PET-MAD-S 1.6 (machine-learned potential) gives Ag2AlF5 (Immm) a lowest optical phonon at the zone centre (negative if imaginary) of 80.14 cm⁻¹.
HSE06 predicts that the (010) surface of SrCa4O5 (C2/m) (5.1 Å film) has a computed band gap of 2.50 eV.
r2SCAN predicts that Ba6MgPbO2 (Fm-3m) has a bulk modulus of 33 GPa.
r²SCAN+rVV10 gives a (100)-oriented RuNiLaGe2 surface (I-4m2, tetragonal) (8.1 Å film) (remark: doubtful: the cells may differ in a second way, such as a distortion that only some of them made, so their differences needn't come from the stated change) a work function of 4.08 eV.
LDA gives Al_Sn (5-fold site) in Sn3InAg4Ba2 (C222, orthorhombic) (1 in 9) (remark: doubtful: it includes the strain energy of another functional's geometry) a substitution energy of 0.30 eV.
HSE12 gives a (101)-oriented CuZr4As surface (P4/mcc, tetragonal) (6.2 Å film) (remark: doubtful: it includes the strain energy of another functional's geometry) a surface energy of 1.78 J/m².
PET-MAD-S 1.6 (machine-learned potential) predicts that La3YNi4O10 (Pm) has a transverse speed of sound in a polycrystal of 2.883 km/s and an elastic Debye temperature of 412.0 K.
r²SCAN+D3(BJ) gives chalcopyrite AlAgS2 (I-42d, tetragonal) a computed widest gap near the Fermi level of 2.485 eV and a computed gap between filled and empty levels of 2.485 eV. Measurements on it find a band gap of 3.13 eV (single crystal, room-temperature gap).